{"formula": "orthorhombic AlAsGaIn2P3", "sg": "Pmm2", "xc": "PET-OMat-S (machine-learned potential)", "cell volume per atom [A^3/atom]": 24.2}
{"formula": "trigonal CGe4Sn", "sg": "P3m1", "xc": "DFT (PBEsol)", "cell volume per atom [A^3/atom]": 20.9}
{"formula": "kappa-AlCFe3", "sg": "Pm-3m", "xc": "DFT (PBEsol)", "remark": "doubtful", "Voigt–Reuss–Hill shear modulus [GPa]": 141.6, "Hill Young's modulus E_H [GPa]": 336.6, "stiffness matrix element C12 [GPa]": 40.44, "stiffness matrix element C44 [GPa]": 108.3, "ν_VRH": 0.189, "aggregate compressional wave velocity V_P [km/s]": 7.357}
{"formula": "rhombohedral Au3S3Sb", "sg": "R3c", "xc": "HSE06@PBE", "calculated energy band gap [eV]": 1.43}
{"formula": "trigonal NiCuSb2 (nickel copper antimonide)", "sg": "P-3m1", "xc": "PET-OMat-S (machine-learned potential)", "cell volume per atom [A^3/atom]": 18.7, "observed": "volume 18.26 Å³/atom (diffraction)"}
{"formula": "α-O2Pt", "sg": "P-3m1", "case": "2D slab, 4 ML", "xc": "vdW-DF-C09", "conduction-band effective mass [m₀]": 0.85}
{"formula": "monoclinic ZrTiSi2 (zirconium titanium silicide)", "sg": "P21/m", "case": "(010) face, 5.5 Å slab", "xc": "DFT-LDA", "mean density of states in a window of roughly ±0.2 eV centred on E_F [states/eV per atom]": 0.547}
{"formula": "hexagonal NbS2 (niobium sulfide)", "sg": "P63mc", "case": "2D slab, 1 ML", "xc": "DFT (PBEsol)", "mean density of states in a window of roughly ±0.2 eV centred on E_F [states/eV per atom]": 0.598}